Calculated properties

sulvanite-type copper tantalum telluride; rSCAN; calculated band gap 1.3 eV
rock-salt rubidium hydride; GW (G0W0@PBE); calculated band gap 5.3 eV; vs experiment: optical gap 4.91 eV (at an unstated temperature, by optical transmission)
CuGaCl4 (space group Cmmm); HSE06 hybrid DFT; calculated band gap 1.4 eV
ordered Ge2.5Si0.5N4 (space group Pm), +2.25% uniaxial strain along [010]; GLLB-SC; calculated band gap 3.6 eV
tungsten disulfide (space group P63/mmc); HSE06@PBE; calculated band gap 1.3 eV; vs experiment: band gap 1.4 eV (bulk, indirect)
CuAu-I ordered InGaAs2 (space group P-4m2), +0.8% biaxial strain in the (001) plane; HSE06 hybrid DFT; calculated band gap 0.6 eV; vs experiment: Ga0.5In0.5As (alloy): band gap 0.8 eV (polycrystal, 100 K, direct, n = 5e16 to 2.5e18 cm-3, photoconductivity)
Ba2ZrTiO6 (space group Fm-3m), +1% uniaxial strain along [001]; HSE06 hybrid DFT; calculated band gap 3.8 eV; vs experiment: unstrained Ba2ZrTiO6 (alloy, Pm-3m): band gap 3.3 eV (diffuse reflectance)
AgMgAuSn (space group F-43m), at 4.5 GPa; rev-vdW-DF2; calculated band gap 0.0 eV
NbWO5 (space group I4mm), on the lattice of TiWO5; DFT-LDA; calculated band gap 0.0 eV
KF (space group Fm-3m), at 5 GPa; GW (G0W0@PBE); calculated band gap 10.5 eV; vs experiment: KF (rock salt, Fm-3m) at ambient pressure: band gap 10.8 eV (mostly low-temperature values)
HfGeSi2O8 (space group P2), on the lattice of HfSnSi2O8; DFT (PBE); calculated band gap 2.8 eV
Pb4SnSe5 (space group I4/mmm), +1.5% biaxial strain in the (001) plane; MS2 (remark: doubtful: so small a gap may close between the k-points); calculated band gap 0.1 eV